Simulation summary

DFT-r2SCAN predicts that As3 H2 Mg3 Na1 O12 (C2/c, monoclinic) has a shear modulus of 50.3 GPa, a Young's modulus of 129 GPa, a Poisson ratio of 0.28, a density of 3.72 g/cm³, a hydrostatic bulk modulus of 98.0 GPa and a universal anisotropy index of 0.36.
In experiments on Sb2 Se1 Te2 (R-3m), the bulk modulus is 44 GPa (powder, high-pressure X-ray diffraction). r2SCAN+rVV10 predicts that Sb2 Se1 Te2 (R3m, rhombohedral) has a shear modulus of 20.5 GPa, a Young's modulus of 51.1 GPa, a Poisson ratio of 0.24, a density of 6.23 g/cm³, a hydrostatic bulk modulus of 30.5 GPa and a universal anisotropy index of 1.6.
DFT-r2SCAN gives Ag1 Al1 Cr4 S8 (F-43m, cubic) a shear modulus of 37.7 GPa, a Young's modulus of 99.5 GPa, a Poisson ratio of 0.32, a density of 3.88 g/cm³, a hydrostatic bulk modulus of 92.2 GPa and a universal anisotropy index of 0.13.
DFT-r2SCAN predicts that C1 F2 Sc1 Y1 (P3m1, trigonal) has a shear modulus of 71.5 GPa, a Young's modulus of 180 GPa, a Poisson ratio of 0.26, a density of 4.59 g/cm³, a hydrostatic bulk modulus of 122 GPa and a universal anisotropy index of 0.84.
r2SCAN+rVV10 predicts that Au3Sb2Te2 (P-1) has a shear modulus of 12.8 GPa, a Young's modulus of 34.6 GPa, a Poisson ratio of 0.36, a density of 9.68 g/cm³, a hydrostatic bulk modulus of 23.0 GPa and a universal anisotropy index of 7.6.
DFT-r2SCAN gives Cu6 Ge1 Pd1 (P-6m2, hexagonal) a shear modulus of 47.7 GPa, a Young's modulus of 130 GPa, a Poisson ratio of 0.36, a density of 9.41 g/cm³, a hydrostatic bulk modulus of 158 GPa and a universal anisotropy index of 0.27.
r2SCAN+rVV10 predicts that Bi1 Se2 Y3 (P-3m1, trigonal) has a shear modulus of 38.8 GPa, a Young's modulus of 99.6 GPa, a Poisson ratio of 0.28, a density of 6.75 g/cm³, a hydrostatic bulk modulus of 76.4 GPa and a universal anisotropy index of 2.4.
DFT-r2SCAN gives Cr2 Ir4 Rh3 (C2/m, monoclinic) a shear modulus of 175 GPa, a Young's modulus of 435 GPa, a Poisson ratio of 0.24, a density of 15.9 g/cm³, a hydrostatic bulk modulus of 280 GPa and a universal anisotropy index of 0.34.
DFT-r2SCAN gives Ca2AgZnF8 (P-1) a shear modulus of 31.2 GPa, a Young's modulus of 81.2 GPa, a Poisson ratio of 0.30, a density of 4.29 g/cm³, a hydrostatic bulk modulus of 66.1 GPa and a universal anisotropy index of 1.2.
r2SCAN+rVV10 predicts that Ca1 In2 P2 (R-3m, rhombohedral) has a shear modulus of 39.3 GPa, a Young's modulus of 97.3 GPa, a Poisson ratio of 0.24, a density of 4.49 g/cm³, a hydrostatic bulk modulus of 62.0 GPa and a universal anisotropy index of 0.49.
Experimentally, VF2 (P42/mnm) has a density of 3.96 g/cm³ (293 K). r2SCAN+U predicts that VF2 (P42/mnm) has a shear modulus of 29.4 GPa, a Young's modulus of 80.8 GPa, a Poisson ratio of 0.37, a density of 3.94 g/cm³, a hydrostatic bulk modulus of 105 GPa and a universal anisotropy index of 5.2.
DFT-r2SCAN gives Co1 Fe1 Zr6 (Amm2, orthorhombic) a shear modulus of 35.8 GPa, a Young's modulus of 96.0 GPa, a Poisson ratio of 0.34, a density of 6.86 g/cm³, a hydrostatic bulk modulus of 99.4 GPa and a universal anisotropy index of 0.30.
r2SCAN+rVV10 gives S1 Se5 Sn5 (C2/m, monoclinic) a shear modulus of 22.8 GPa, a Young's modulus of 59.7 GPa, a Poisson ratio of 0.31, a density of 5.82 g/cm³, a hydrostatic bulk modulus of 51.0 GPa and a universal anisotropy index of 1.7.
DFT-r2SCAN gives Y2ScPd3 (P-3m1) a shear modulus of 30.4 GPa, a Young's modulus of 82.9 GPa, a Poisson ratio of 0.36, a density of 7.39 g/cm³, a hydrostatic bulk modulus of 101 GPa and a universal anisotropy index of 0.15.
DFT-r2SCAN predicts that Al2 Ni3 Ti1 (P-3m1, trigonal) has a shear modulus of 78.4 GPa, a Young's modulus of 205 GPa, a Poisson ratio of 0.31, a density of 6.28 g/cm³, a hydrostatic bulk modulus of 179 GPa and a universal anisotropy index of 1.1.
DFT-r2SCAN predicts that Au1 La6 Ru2 (C2/m, monoclinic) has a shear modulus of 16.0 GPa, a Young's modulus of 42.1 GPa, a Poisson ratio of 0.32, a density of 8.07 g/cm³, a hydrostatic bulk modulus of 37.6 GPa and a universal anisotropy index of 0.63.
DFT-r2SCAN predicts that Ge1 P1 Se2 Y4 (P2/m, monoclinic) has a shear modulus of 53.8 GPa, a Young's modulus of 131 GPa, a Poisson ratio of 0.22, a density of 5.28 g/cm³, a hydrostatic bulk modulus of 78.8 GPa and a universal anisotropy index of 0.49.
DFT-r2SCAN gives Al1 B2 Y2 (Cmmm, orthorhombic) a shear modulus of 78.0 GPa, a Young's modulus of 186 GPa, a Poisson ratio of 0.19, a density of 4.56 g/cm³, a hydrostatic bulk modulus of 95.4 GPa and a universal anisotropy index of 2.4.
r2SCAN+rVV10 predicts that C6H4BF3O2 (P-1, triclinic) has a shear modulus of 7.7 GPa, a Young's modulus of 19.5 GPa, a Poisson ratio of 0.27, a density of 1.83 g/cm³, a hydrostatic bulk modulus of 12.0 GPa and a universal anisotropy index of 6.7.
DFT-r2SCAN predicts that Ge1 In1 Sr2 (Amm2, orthorhombic) has a shear modulus of 27.4 GPa, a Young's modulus of 65.6 GPa, a Poisson ratio of 0.20, a density of 4.64 g/cm³, a hydrostatic bulk modulus of 35.9 GPa and a universal anisotropy index of 0.12.
DFT-r2SCAN predicts that La3 Pt2 Si4 (C2/m, monoclinic) has a shear modulus of 51.1 GPa, a Young's modulus of 131 GPa, a Poisson ratio of 0.29, a density of 7.61 g/cm³, a hydrostatic bulk modulus of 99.8 GPa and a universal anisotropy index of 0.15.
DFT-r2SCAN predicts that Ca2Pt3Ga (R-3m) has a shear modulus of 52.8 GPa, a Young's modulus of 139 GPa, a Poisson ratio of 0.32, a density of 11 g/cm³, a hydrostatic bulk modulus of 127 GPa and a universal anisotropy index of 0.98.
DFT-r2SCAN gives Mn2CoZn (P4mm) a shear modulus of 68.8 GPa, a Young's modulus of 171 GPa, a Poisson ratio of 0.24, a density of 7.46 g/cm³, a hydrostatic bulk modulus of 109 GPa and a universal anisotropy index of 1.9.
Experiment gives ThGe (Fm-3m) a density of 9.15 g/cm³ (NaCl type, pycnometry). DFT-r2SCAN predicts that ThGe (Fm-3m) has a shear modulus of 48.1 GPa, a Young's modulus of 123 GPa, a Poisson ratio of 0.27, a density of 8.95 g/cm³, a hydrostatic bulk modulus of 90.7 GPa and a universal anisotropy index of 1.4.